First-principles data

lithium scandium zirconium nitride (LiSc5Zr3N9) (space group Cm, No. 8) / DFT-r2SCAN / volume per atom 11.5 Å^3/atom
scandium molybdenum oxide (Sc2Mo3O12) (space group R-3c, No. 167) / DFT-r2SCAN / volume per atom 19.1 Å^3/atom
zirconium niobium germanide (ZrNb3Ge2) (space group I4mm, No. 107) / DFT-PBEsol / volume per atom 17.5 Å^3/atom
Pb3BiTe2 (space group I4/mmm) / r2SCAN+rVV10 / volume per atom 33.8 Å^3/atom
sodium yttrium scandium selenide (Na2YScSe4) (space group R-3m, No. 166) / DFT-r2SCAN / volume per atom 24.3 Å^3/atom
SrCaTi2O6 (space group R3) / DFT-r2SCAN / volume per atom 11.7 Å^3/atom
delafossite CuAlO2 (space group R-3m, No. 166) / DFT-r2SCAN / volume per atom 9.9 Å^3/atom; vs measured: volume = 10.04 Å³/atom (diffraction)
NaLa2BiSeS (space group R3m, No. 160) / rev-vdW-DF2 / volume per atom 32.4 Å^3/atom
magnesium zinc beryllium telluride (MgZn4Be3Te8) (space group P-4, No. 81) / DFT-r2SCAN / volume per atom 26.8 Å^3/atom
cesium iron tungsten oxide (Cs4FeWO8) (space group P21/m, No. 11) / r2SCAN+U / volume per atom 22.2 Å^3/atom
Pt5P5HS5Cl2 (space group Cc, No. 9) / DFT-r2SCAN / volume per atom 20.7 Å^3/atom
Ni4Be3Ga (space group Im-3m) / DFT-PBEsol / volume per atom 9.6 Å^3/atom